## L10 FePd (P4/mmm)
PBEsol results
ΔE relative to P63/mmc: -76.27 meV per atom

## ordered W0.5Mo0.5 (Cmmm), under biaxial strain of -1.5% in the (010) plane
PW91 results
density of electronic states g(E) within roughly 0.2 eV on either side of the Fermi level: 0.542 states/eV per atom
Fermi velocity averaged over the Fermi surface: 7.499 10⁵ m/s
average in-plane normal stress (+ tensile, − compressive): -7.601 GPa

## W3Nb (P2/m)
PBE results
crystal density: 16.23 g/cm3
average nearest-neighbor distance ⟨dNN⟩: 2.769 Å
cell length a: 2.774 Å
b-axis length: 4.538 Å
lattice constant c: 5.318 Å
∠(a, c) of the conventional cell: 100.0 deg

## La2V2O9 (C2/m), at 2.5 GPa
PBEsol results
atomic volume: 12.8 Å³ per atom

## LaLuAl2O6 (P4/nbm)
PBEsol results
me*: 0.64 m₀

## Zn2PBr (R3m), +2% equibiaxial strain in (0001), other strain components zero
LDA results
strain energy: 7.858 meV per atom
average in-plane normal stress (+ tensile, − compressive): 2.998 GPa

## BeMg2PAs (P3m1)
PBE results
remark: without LO-TO splitting
highest Γ-point phonon frequency: 386 cm-1

## VSi (Amm2), +0.5% [001] uniaxial strain
MACE-MPA-0 (machine-learned potential) results
remark: doubtful: it relaxed to a cell whose proportions differ from the given one's by over 8%
atomic volume: 13.0 Å³ per atom

## TiW4 (R-3m)
LAK results
density of electronic states g(E) within roughly 0.2 eV on either side of the Fermi level: 0.452 states/eV per atom

## AlGa2B3N6 (P3m1)
PET-OMat-S (machine-learned potential) results
atomic volume: 8.6 Å³ per atom

## Ca2CuO2Br2, sheet, +0.8% biaxial strain in its plane
PBEsol results
vacuum work function: 5.58 eV

## MgHg4SSe4 (Imm2)
PET-MAD-S 1.6+D3(BJ) (machine-learned potential) results
bulk modulus B0: 50 GPa

## CrGeO4 (Cmmm)
PBE results
formation energy: -1.72 eV/atom

## zinc oxide (ZnO) (P63/mmc)
SevenNet-l3i5+D3(BJ) (machine-learned potential) results
formation energy: -1.18 eV/atom
observed: ZnO (zincite, P63mc): formation enthalpy -348.3 kJ/mol (298 K)

## BiInCu4 (F-43m)
PBEsol results
atomic volume: 15.7 Å³ per atom

## ordered Hf0.5Ti0.5N (P4/mmm)
LDA results
elastic stiffness constant C13: 115.9 GPa
elastic stiffness constant C33: 689.0 GPa
elastic stiffness constant C44: 146.0 GPa
Poisson's ratio (Hill): 0.243
vL (polycrystal): 7.388 km/s
transverse sound velocity vt of the polycrystalline aggregate: 4.307 km/s

## Bi2PrO4I (P4/mmm)
PBE+U results
magnetic moment per atom: 0.25 Bohr magnetons per atom

## Ga2Pd2Sm (I4/mmm)
LDA results
atomic volume: 17.8 Å³ per atom
observed: volume 18.52 Å³/atom (298 K, diffraction)

## Hf2Cu2RbCsN4 (I-42m)
HSEsol results
calculated minimum direct band gap: 1.845 eV

## Zn2CdMgO4 (Amm2), uniaxial ε_[010] = +1.6%, ε⊥ = 0
PET-OMat-S (machine-learned potential) results
strain energy: 1.579 meV per atom
stress along the uniaxial loading direction (positive for tension): 2.224 GPa

## WMoSe6 (P4/mmm)
LAK results
remark: doubtful
density of electronic states g(E) within roughly 0.2 eV on either side of the Fermi level: 0.670 states/eV per atom

## niobium dioxide (NbO2) (Pbca), under biaxial strain of +1% in the (001) plane
MACE-MPA-0 (machine-learned potential) results
atomic volume: 11.4 Å³ per atom
observed: unstrained NbO2 (I41/a): volume 11.72 Å³/atom (diffraction)

## Mn2PtNi5 (Pmmm)
WC results
density of electronic states g(E) within roughly 0.2 eV on either side of the Fermi level: 1.108 states/eV per atom
electron spin polarization in an energy window around EF: 15.82 %
max. atomic spin moment ms: 3.086 μB

## KLiBi2O6 (R3m)
SevenNet-0 (machine-learned potential) results
remark: without LO-TO splitting
highest Γ-point phonon frequency: 559 cm-1

## Hg3STe2 (P3m1)
Stillinger-Weber (force field) results
min. optical phonon freq. at Γ (imag. as negative): 32.85 cm-1

## Pb2SrSi2 (P-3m1)
MACE-MPA-0 (machine-learned potential) results
formation energy: 0.06 eV/atom

## TaGe (F-43m)
WC results
density of electronic states g(E) within roughly 0.2 eV on either side of the Fermi level: 0.808 states/eV per atom
Fermi velocity averaged over the Fermi surface: 3.895 10⁵ m/s

## PdNi3Si4 (Amm2)
MACE-MPA-0 (machine-learned potential) results
atomic volume: 12.2 Å³ per atom

## Ni3CoSi8 (Pm-3m), under biaxial strain of +1% in the (001) plane
SevenNet-0 (machine-learned potential) results
strain energy: 0.446 meV per atom
average in-plane normal stress (+ tensile, − compressive): 0.577 GPa

## cubic ZrO2 (Fm-3m), at 6 GPa
PBE results
me*: 0.78 m₀

## SnPdAg2 (Pm), -0.8% [100] uniaxial strain
MACE-MPA-0 (machine-learned potential) results
strain energy: 0.208 meV per atom
stress along the uniaxial loading direction (positive for tension): -0.454 GPa

## Si2CGe (Pmn21)
GFN1-xTB (tight binding) results
atomic volume: 16.2 Å³ per atom